{"compound": "Cs2Nb2I3Br3", "space_group": "Amm2, orthorhombic", "system": "selenium substitutional on iodine (Se_{I}) (5-fold site), on 1 of 9 sublattice sites", "method": "LDA", "lattice parameter a [Å]": 5.811, "b lattice parameter [Å]": 7.859, "lattice parameter c [Å]": 13.91, "average of the 2 shortest interatomic distances from the doping site [Å]": 2.587, "relative change in volume per atom [%]": -1.914}
{"compound": "TlSe", "space_group": "P63/mmc, hexagonal", "method": "PBE", "lattice parameter a [Å]": 5.164, "lattice parameter c [Å]": 5.913, "mass per unit volume [g/cm3]": 6.890, "mean nearest-neighbor separation [Å]": 2.956, "separation of the closest pair of atoms [Å]": 2.956, "lab value": "TlSe (tetragonal, I4/mcm): density = 8.2 g/cm³"}
{"compound": "trigonal Te", "space_group": "P3121", "system": "Sb substituting for Te, 5.56% Sb", "method": "PBEsol", "lattice parameter a [Å]": 4.373, "relative change in volume per atom [%]": -0.369}
{"compound": "MoRe3S4Te4", "space_group": "R3m, rhombohedral", "method": "PBEsol", "lattice parameter a [Å]": 7.066, "lattice parameter c [Å]": 17.60}
{"compound": "BaPbTi2O6", "space_group": "I4mm, tetragonal", "system": "nitrogen substitutional on oxygen (N_{O}) (next to 2 Ti), on 1 of 24 sublattice sites", "method": "PBEsol", "lattice parameter a [Å]": 5.539, "lattice parameter c [Å]": 8.286, "average of the 2 shortest interatomic distances from the doping site [Å]": 2.007, "relative change in volume per atom [%]": 0.840}
{"compound": "GeSi5", "space_group": "I-4m2", "method": "PBEsol", "lattice parameter a [Å]": 3.876, "lattice parameter c [Å]": 16.42}
{"compound": "Nb3CN2", "space_group": "I4/mmm, tetragonal", "system": "tantalum substitutional on niobium (Ta_{Nb}) (next to 1 C and 5 N), 3.7% Ta substitution", "method": "PBEsol", "lattice parameter a [Å]": 3.111, "lattice parameter c [Å]": 13.25, "average of the 6 shortest interatomic distances from the doping site [Å]": 2.174, "relative change in volume per atom [%]": 0.054}
{"compound": "KLiSnN2", "space_group": "P-4m2, tetragonal", "system": "indium substitutional on tin (In_{Sn}), 25% In substitution", "method": "r²SCAN", "lattice parameter a [Å]": 3.740, "lattice parameter c [Å]": 6.216, "average of the 4 shortest interatomic distances from the doping site [Å]": 2.158, "relative change in volume per atom [%]": 1.416}
{"compound": "Cd2Zn3S3Te2", "space_group": "R3m", "system": "Cl substituting for Te (site 2 of 2), 1 in 8", "method": "r²SCAN", "lattice parameter a [Å]": 4.151, "lattice parameter c [Å]": 51.04, "average of the 4 shortest interatomic distances from the doping site [Å]": 2.691, "relative change in volume per atom [%]": -0.001}
{"compound": "Ga2TeSe", "space_group": "P-6m2, hexagonal", "system": "mercury substitutional on gallium (Hg_{Ga}) (next to 1 Ga and 3 Te), on 1 of 16 sublattice sites", "method": "PBE+D3(BJ)", "lattice parameter a [Å]": 3.938, "lattice parameter c [Å]": 16.26, "average of the 4 shortest interatomic distances from the doping site [Å]": 2.753, "relative change in volume per atom [%]": -0.326}
{"compound": "RuCo2", "space_group": "P-3m1, trigonal", "method": "PBE", "lattice parameter a [Å]": 2.589, "lattice parameter c [Å]": 6.224, "mass per unit volume [g/cm3]": 10.06, "mean nearest-neighbor separation [Å]": 2.512, "separation of the closest pair of atoms [Å]": 2.474}
{"compound": "Ga4TeSe2S", "space_group": "P3m1, trigonal", "system": "antimony substitutional on tellurium (Sb_{Te}), on 1 of 4 sublattice sites", "method": "PBE+D3(BJ)", "lattice parameter a [Å]": 3.787, "lattice parameter c [Å]": 16.05, "average of the 3 shortest interatomic distances from the doping site [Å]": 2.651, "relative change in volume per atom [%]": -0.764}
{"compound": "TiSiO4", "space_group": "P2", "method": "PBEsol", "lattice parameter a [Å]": 5.817, "b lattice parameter [Å]": 5.332, "lattice parameter c [Å]": 9.231}
{"compound": "cuprite (Cu2O)", "system": "fluorine substitutional on oxygen (F_{O}), 12.5% F substitution", "method": "PBE", "lattice parameter a [Å]": 4.353, "average of the 4 shortest interatomic distances from the doping site [Å]": 2.044, "relative change in volume per atom [%]": 3.191}
{"compound": "WMoC2", "space_group": "Pmm2, orthorhombic", "system": "niobium substitutional on molybdenum (Nb_{Mo}), 12.5% Nb substitution", "method": "PBEsol", "lattice parameter a [Å]": 2.820, "b lattice parameter [Å]": 2.902, "lattice parameter c [Å]": 5.030, "average of the 6 shortest interatomic distances from the doping site [Å]": 2.224, "relative change in volume per atom [%]": 0.666}
{"compound": "zinc-blende SiGe", "space_group": "F-43m, cubic", "method": "PBEsol", "lattice parameter a [Å]": 5.540, "mass per unit volume [g/cm3]": 3.934, "mean nearest-neighbor separation [Å]": 2.399, "average distance d_avg from Si to the 4 nearest atoms [Å]": 2.399}
{"compound": "Mg3ZnO4", "space_group": "P-6m2, hexagonal", "method": "PBE", "lattice parameter a [Å]": 3.515, "lattice parameter c [Å]": 8.568}
{"compound": "α-PbO2", "space_group": "Pbcn, orthorhombic", "method": "PBEsol", "lattice parameter a [Å]": 5.066, "b lattice parameter [Å]": 5.931, "lattice parameter c [Å]": 5.478, "lab value": "a = 4.948, b = 5.951, c = 5.497 Å (diffraction, on the paper's own axes)"}
{"compound": "Zr2TiS3Se3", "space_group": "P3m1", "system": "Bi substituting for Zr (site 2 of 2), 1 in 8", "method": "PBE+D3(BJ)", "lattice parameter a [Å]": 3.651, "lattice parameter c [Å]": 17.32, "average of the 6 shortest interatomic distances from the doping site [Å]": 2.760, "relative change in volume per atom [%]": 1.286}
{"compound": "MgCdZn4O6", "space_group": "P1, triclinic", "method": "PBEsol", "lattice parameter a [Å]": 3.283, "b lattice parameter [Å]": 5.283, "lattice parameter c [Å]": 8.756}
{"compound": "alpha-GeTe", "space_group": "R3m", "method": "PBEsol", "lattice parameter a [Å]": 4.163, "lattice parameter c [Å]": 10.48, "mass per unit volume [g/cm3]": 6.338, "mean nearest-neighbor separation [Å]": 2.829, "separation of the closest pair of atoms [Å]": 2.829, "lab value": "a = 4.16, c = 10.677 Å (powder XRD), density = 6.19 g/cm³ (rhombohedral)"}
{"compound": "Ga2Al2N3P", "space_group": "Pmm2, orthorhombic", "method": "LDA", "lattice parameter a [Å]": 3.303, "b lattice parameter [Å]": 3.307, "lattice parameter c [Å]": 9.183}
{"compound": "AuCuSn2", "space_group": "P-3m1, trigonal", "method": "PBEsol", "lattice parameter a [Å]": 4.231, "lattice parameter c [Å]": 5.234, "lab value": "a = 4.26, c = 5.269 Å (single crystal, X-ray diffraction)"}
{"compound": "SiSSe", "space_group": "P3m1", "method": "PBE+D3(BJ)", "lattice parameter a [Å]": 3.374, "lattice parameter c [Å]": 5.860, "mass per unit volume [g/cm3]": 3.998, "mean nearest-neighbor separation [Å]": 2.374, "average spacing between neighboring layers [Å]": 5.860, "lab value": "SiSSe (phase not stated): density = 2.67 g/cm³ (orthorhombic, shock-synthesised, X-ray density)"}